Computed values

As2AuGe [#122] | r²SCAN | shortest Ge–As distance 2.47 angstrom | shortest Au–As distance 2.51 angstrom
Ba3MgNp2O9 [#164] | r²SCAN | density of states effective mass for electrons 6.7 m₀ | 300 K effective density of conduction-band states NC 4.4e+20 cm^-3 | CB1–CB2 separation within the CBM spin channel 0.03 eV | effective hole mass 4.3 m₀ | valence-band density-of-states effective mass 4.4 m₀ | hole effective density of states (Nv) at room temperature 2.3e+20 cm^-3
Ca2SnZn2 [#71] | r²SCAN | Fermi-level density of states g(EF) in the presence of SOC 0.37 per eV per atom
Ba3Ni2Zn4 [#12] | r²SCAN | bare conduction-electron plasma energy Ep 3.08 eV | lowest principal unscreened plasma frequency 2.20 eV | position of the lowest plasmon resonance 9.59 eV | −ε1/ε2 at 633 nm 0.48 | absorptance averaged over the solar spectrum in the opaque limit 39 % | T_vis of a 10 nm film 34 %
LuAg4 [I4/m] | r²SCAN | V/N 19 A^3/atom; vs experiment: volume = 18.50 Å³/atom (diffraction)
CuPbTb [#186] | r²SCAN | mean imaginary part of the interband dielectric function from 800 to 2500 nm 14
AcBiO6Sn [#163] | HSE | computed band gap Eg 3.4 eV
Rb2NiMnS4 [Fddd] | r2SCAN+rVV10 | DOS(EF) 0.35 per eV per atom
AuCuSe2 [#12] | HSE | computed band gap Eg 0.0 eV
Cu2Mg2(PO4)2(OH)2·5H2O [#15] | r2SCAN+U+rVV10 | mean Bader charge on copper atoms 1.27 e | mean Bader charge on magnesium atoms 1.78 e | mean Bader charge on hydrogen atoms 0.63 e | mean Bader charge on phosphorus atoms 3.87 e | mean Bader charge on oxygen atoms -1.43 e
CuF8Li2Ru [#65] | r2SCAN+U | magnetization M 0.0 μB/atom
Mg3SnTe4 [#121] | r2SCAN+rVV10 (remark: elastically unstable) | single-crystal elastic constant C11 40.9 GPa | single-crystal elastic constant C12 31.6 GPa | single-crystal elastic constant C13 31.9 GPa | single-crystal elastic constant C33 40.5 GPa | single-crystal elastic constant C44 -7.1 GPa | single-crystal elastic constant C66 3.5 GPa